DFT results

We ran r²SCAN+rVV10 on AlN (F-43m) (remark: doubtful: it includes the strain energy of another functional's geometry) and found that its ΔH$_{f}$ is -1.71 eV/atom. When AlN (hexagonal, P63mc) is measured, the formation enthalpy is -318 kJ/mol (298 K). We ran DFT-PBE on SrCd2Sb2 (P-3m1) and found that its ΔH$_{f}$ is -0.51 eV/atom. We ran DFT-PBE on tetragonal SiTi (I$\bar{4}$m2, #119) and found that its ΔH$_{f}$ is -0.29 eV/atom. Measurements on SiTi (orthorhombic, Pnma) find a formation enthalpy of -0.85 eV/atom. When rhombohedral SbGaSe$_{2}$Te (R3m, #160) is calculated with DFT (LDA), the ΔH$_{f}$ is -0.24 eV/atom. We ran DFT (r2SCAN) on PtNiSi (Amm2) (remark: doubtful: it includes the strain energy of another functional's geometry) and found that its ΔH$_{f}$ is -0.59 eV/atom. When fluorite-type silicon(IV) oxide (Fm$\bar{3}$m, #225) is calculated with DFT-PBE, the ΔH$_{f}$ is -1.54 eV/atom. In the lab, SiO2 (P3121) shows a formation enthalpy of -910.9 kJ/mol (298 K, Kubaschewski thermochemical tables). We ran DFT (LDA) on monoclinic Bi$_{4}$NO$_{4}$Cl (C2/m, #12) and found that its ΔH$_{f}$ is -0.82 eV/atom. When monoclinic TaNbW$_{2}$ (C2/m, #12) (C2/m site ordering, fraction of unlike pairs = 44%) is calculated with DFT-PBEsol, the ΔH$_{f}$ is -0.06 eV/atom.